Computed values

* Sr₂CuTeO₆ (space group I4/mmm), lattice parameters set to Ba₂CuTeO₆ values: PBE electronic DOS in a window of about ±0.2 eV centered on the Fermi energy 0.034 states/eV per atom, near-E_F spin polarization -46.19 %, maximum spin magnetic moment on a single atom 0.717 μ_B; vs experimental value: unstrained Sr2CuTeO6 (I4/m): ordered moment = 0.69 μB (for Cu, at 1.5 K, by neutron diffraction)
* TiSiO₄ (space group Cmmm): PBEsol (remark: doubtful) total (electronic + ionic) dielectric constant 103.2; vs experimental value: Ti0.5Si0.5O2 (alloy): static permittivity = 23 (sol-gel film calcined at 600 C, 0.5 kHz to 13 MHz, approximate)
* double perovskite Cs₂AgInF₆ (space group Fm3̄m): HSE06@PBE calculated smallest direct gap 3.981 eV
* MgScS₂I (space group I4̄m2): r2SCAN lattice parameter a 4.268 Å, cell length c 14.75 Å, D_calc 3.217 g/cm^3, average nearest-neighbour interatomic distance 2.563 Å, d_min(S–first shell) 2.441 Å, maximum first-shell bond length around sulfur 2.471 Å
* WTi₃Se₄Te₄ (space group P3m1), lattice parameters set to WMo₃Se₄Te₄ values: rVV10 electronic DOS in a window of about ±0.4 eV centered on the Fermi energy 0.651 states/eV per atom
* HfGeZrTiO8 (space group I-4), +2.4% biaxial strain in the (001) plane, other dimensions held: r2SCAN calculated smallest direct gap 3.657 eV
* LiFePO₄ (space group Pnma), under biaxial strain of -0.8% in the (100) plane: PET-OMat-S (machine-learned potential) (remark: not the ground state) cell volume per atom 10.7 A^3/atom; vs experimental value: unstrained LiFePO4 (Pnma): volume = 10.40 Å³/atom (293 K, diffraction)
* Ge₉Si (space group R3m): GFN1-xTB (tight binding) c44 30.85 GPa, Voigt-Reuss-Hill Poisson ratio ν_VRH 0.287, calculated Vickers hardness (empirical relation) 5.151 GPa, polycrystalline longitudinal sound velocity 4.933 km s⁻¹, isotropic aggregate V_S 2.696 km s⁻¹, Θ_D (elastic) 309.8 K
* AlB₄As₅ (space group R3m): rev-vdW-DF2 formation energy 0.03 eV per atom
* HfZr2Fe (space group P4/mmm): WC electronic DOS in a window of about ±0.2 eV centered on the Fermi energy 1.153 states/eV per atom, average Fermi velocity 3.149 10⁵ m/s
* Mo₆C₅ (space group C2/m): PET-OMat-S (machine-learned potential) (remark: without LO-TO splitting) ω_max(Γ) 667 cm-1
* In₂GaAlO₆ (space group Cm), under biaxial strain of -2% in the (001) plane: PBEsol cell volume per atom 11.4 A^3/atom
* Ga4Al3PAs6 (space group R3m), at 6 GPa: SCAN calculated VBM–CBM gap 1.38 eV
* RuAg₂Co₃ (space group P3m1): PBE formation energy 0.26 eV per atom
* zinc-blende BP (space group F4̄3m): r2SCAN calculated VBM–CBM gap 1.41 eV; vs experimental value: band gap = 2.1 eV
* TiSi2C3 (space group P3m1), +3% uniaxial strain along [0001]: HSE06 calculated VBM–CBM gap 1.29 eV
* Ga4Al4NP7 (space group Cm), +3.6% shear strain between [001] and [010]: HSE06@PBE calculated VBM–CBM gap 0.95 eV
* CaGa₆ (space group Pm3̄m): LDA cell volume per atom 28.5 A^3/atom
* Cu₃Zn₂Al (space group P4/mmm): PBE cell volume per atom 13.0 A^3/atom
* InGaPAs (space group R3m): PBE+D3(BJ) formation energy -0.24 eV per atom
* BiNb2AsS4 (space group P-3m1): PET-OMat-S (machine-learned potential) VRH shear modulus G 29.78 GPa, isotropic Young's modulus in the Voigt–Reuss–Hill (VRH) scheme 80.58 GPa, c11 144.8 GPa, c12 69.31 GPa, c13 43.57 GPa, c33 225.1 GPa
* Al7PAs6 (space group Imm2), -0.5% biaxial strain in the (001) plane: PBE cell volume per atom 23.1 A^3/atom
* W₃Re (space group Immm): PBEsol isotropic aggregate V_S 2.866 km s⁻¹, Θ_D (elastic) 382.4 K; vs experimental value: W0.75Re0.25 (alloy, A2 (bcc), Im-3m): Debye temperature = 351 K (calorimetric, low-temperature limit)
* Sr₃YSi₈ (space group R32): SevenNet-0 (machine-learned potential) (remark: without LO-TO splitting) ω_max(Γ) 372 cm-1